We ran PBEsol on a neutral Y vacancy in YSc2In3N6 in P4/mmm (48-atom cell) (remark: doubtful: the moment doesn't fit the electron count, so bands are partly filled on this k-mesh) and found that its net spin moment of the cell is 0.693 μB and its largest spin moment on one atom is 0.071 μB. When C substituting for N (site 2 of 2) in Zr4AuN3 in P63/mmc (1 in 18) is calculated with r²SCAN, the lattice constant a is 3.268 Å, the lattice constant c is 24.73 Å, the mean distance from the doped site to its 6 nearest neighbours is 2.278 Å and the change in volume per atom is 0.307 %. We ran LDA on NaBeP(11-20) in No. 187 (9.1 Å slab) (remark: doubtful: it includes the strain energy of another functional's geometry) and found that its surface energy is 1.08 J/m². When Ag3AuCd2O8 in No. 2 is calculated with WC (remark: doubtful: it includes the strain energy of another functional's geometry), the formation energy is -0.41 eV per atom. When ordered Cd0.5Zn0.5SnSb2 in No. 40 is calculated with r²SCAN, the volume is 33.4 Å³ per atom. We ran optPBE-vdW on CeSI in No. 61 and found that its largest spin moment on one atom is 0.963 μB. When NbCo3C4 in Pm-3m is calculated with PBEsol, the volume is 8.8 Å³ per atom. When the (110) surface of MgScNi in P4/mmm (6.7 Å film) is calculated with r²SCAN, the density of states within about 0.2 eV of the Fermi level is 0.646 states/eV per atom. When AgAuAl2O4 in No. 187 is calculated with PBEsol, the electron effective mass is 0.54 electron masses. We ran r²SCAN+SOC on Hf substituting for W (site 1 of 2) in TiTaW2Co12 in Amm2 (1 in 4) (remark: doubtful: it includes the strain energy of another functional's geometry) and found that its substitution energy is -0.74 eV. When Hf_Zr (next to 1 B and 5 N) in Zr5BN4 in No. 87 (1 in every 15 substituted) is calculated with r²SCAN, the lattice constant a is 7.353 Å, the lattice constant c is 4.627 Å, the mean distance from the doped site to its 6 nearest neighbours is 2.292 Å and the change in volume per atom is -0.254 %. When FePt2(001) in No. 139 (11.3 Å slab) is calculated with MS1, the calculated band gap is 0.00 eV. When Pt_Cu in Heusler TiCu2Al (1 in every 16 substituted) is calculated with HSE06 (remark: doubtful: it includes the strain energy of another functional's geometry), the substitution energy is -2.10 eV. When TiSn2S6 in No. 162 is calculated with r²SCAN+D3(BJ), the density is 4.008 g/cm³, the mean distance to the nearest neighbour is 2.488 Å, the lattice constant a is 6.239 Å, the lattice constant c is 5.869 Å, the mean distance from Sn to its 6 nearest neighbours is 2.555 Å and the mean distance from Ti to its 6 nearest neighbours is 2.468 Å. We ran BEEF-vdW on Pt_Cd in CdIn2O4 in No. 141 (1 in every 4 substituted) (remark: doubtful: it includes the strain energy of another functional's geometry) and found that its substitution energy is 4.36 eV. When VNiPtSi3 in No. 24 is calculated with r²SCAN, the volume is 14.7 Å³ per atom. We ran PBEsol on a (001) film of Na2TiO3 (about 8 Å thick, with Ag for the outermost Na) and found that its mean distance to the nearest neighbour is 1.917 Å, its height between the outermost atoms is 6.824 Å and its distance from a replaced site to the nearest atom of the rest of the film is 2.104 Å. In the lab, LiNbS2 (P63/mmc) shows a volume of 15.49 Å³/atom (diffraction). We ran r²SCAN on 2H-LiNbS2 and found that its volume is 15.8 Å³ per atom. We ran SevenNet-l3i5 (machine-learned potential) on PuSb(001) in No. 225 (12.3 Å slab) and found that its surface energy is 0.19 J/m². We ran BEEF-vdW on IrRh2Co3Ni2 in No. 12 and found that its magnetic moment is 0.98 μB per atom. When zircon LuVO4 is calculated with r²SCAN, the formation energy is -3.25 eV per atom. When YCuSi in No. 187 is calculated with PBEsol (remark: doubtful: it relaxed to a cell whose proportions differ from the given one's by over 8%), the density of states within about 0.4 eV of the Fermi level is 0.603 states/eV per atom. When ordered SrS0.8Se0.2 in No. 12 is calculated with PBEsol (remark: doubtful), the electron effective mass is 0.39 electron masses. We ran r²SCAN+SOC on N_O in Mg2HfO4 in No. 227 (12.5% N-doped) and found that its net spin moment of the cell is 0.999 μB, its largest spin moment on one atom is 0.556 μB and its largest orbital moment on one atom, in size is 0.026 μB. We ran PET-OMAD-S (machine-learned potential) on BaSiTe3 in No. 2 and found that its formation energy is -0.71 eV per atom. When a sheet of Hf3Ti2S4Se6 is calculated with HISS, the calculated widest gap near the Fermi level is 1.248 eV and the calculated gap between filled and empty levels is 1.248 eV. When P_Sb in Sc2SbBi in No. 194 (12.5% P-doped) is calculated with SG4, the density of states within about 0.4 eV of the Fermi level is 0.332 states/eV per atom. When Bi2GeO5 in No. 36 is calculated with PBEsol, the formation energy is -1.52 eV per atom. We ran LDA on Sn5Se5S(100) in No. 12 (6.1 Å slab) (remark: doubtful: it includes the strain energy of another functional's geometry) and found that its surface energy is 0.78 J/m². When Tl2GeF6(110) in No. 225 (9.0 Å slab) is calculated with HSE06, the electron affinity is 2.63 eV. We ran HSE06 on As substituting for P in RbKAuP in Ama2 (1 in 8) (remark: doubtful: it includes the strain energy of another functional's geometry) and found that its substitution energy is -0.20 eV. When Y2ScN3 in No. 71 is calculated with MACE-MPA-0 (machine-learned potential), the formation energy is -1.77 eV per atom.